First-principles data

compound & symmetry & expt. & method & remark & net magnetic moment [μB per atom] \\
\hline
Li3NdC & P4mm, No. 99 & - & r2SCAN+rVV10 & 4f moments left out & 0.00 \\
FeB & I41/amd & FeB (Pnma): saturation moment per atom = 0.549 μB (powder, magnetometry) & DFT (r2SCAN) & - & 1.06 \\
NaLiBa2F6 & Fm-3m & - & r2SCAN+rVV10 & - & 0.00 \\
Rb2O & P-3m1, No. 164 & - & r2SCAN+rVV10 & - & 0.00 \\
Ba3CoFe2O9 & P63mc, No. 186 & - & DFT (r2SCAN) & - & 0.00 \\
KGaH2 & Cmcm, No. 63 & - & DFT (r2SCAN) & - & 0.00 \\
KCdCl3 & R-3m, No. 166 & - & vdW-DF3-opt2 & - & 0.00 \\
KAgCu(CN)3 & Cm, No. 8 & - & DFT (r2SCAN) & - & 0.00 \\
delafossite AgAlO2 & R-3m, No. 166 & - & DFT (r2SCAN) & - & 0.00 \\
HgTa2O6 & R32, No. 155 & - & DFT (r2SCAN) & - & 0.00 \\
Ho2O3 & C2/m, No. 12 & - & hybrid DFT (HSE06) & 4f moments left out & 0.00 \\
Li2Mg2HfO5 & C2/m & - & DFT (r2SCAN) & - & 0.00 \\
FeHf2Ta3O13 & Cm, No. 8 & - & DFT (PBE) & - & 0.00 \\
BePO3F & P31c, No. 159 & - & hybrid DFT (HSE06) & - & 0.00 \\
Ca2CoNi3 & P63/mmc, No. 194 & - & DFT (r2SCAN) & - & 0.37 \\
Ba2YAlO5 & P21/m, No. 11 & - & DFT (r2SCAN) & - & 0.00 \\
ReCo2 & Fd-3m & - & DFT (r2SCAN) & - & 1.28 \\
TiCo2Pt & P4/mmm, No. 123 & - & DFT (r2SCAN) & - & 0.46 \\
BeMn2O4 & I41/amd, No. 141 & - & r2SCAN+U & - & 0.00 \\
Sc2Hf2CuP4 & P-6m2, No. 187 & - & DFT (r2SCAN) & - & 0.00 \\
Pt2Zn3Al & Cmmm, No. 65 & - & DFT (r2SCAN) & - & 0.00 \\
CrHf(BO3)2 & P-1, No. 2 & - & r2SCAN+U & - & 0.00 \\
KNbSe2 & P63/mmc, No. 194 & - & DFT (PBE) & - & 0.00 \\
TlNO2 & P21, No. 4 & - & DFT (PBEsol) & - & 0.00 \\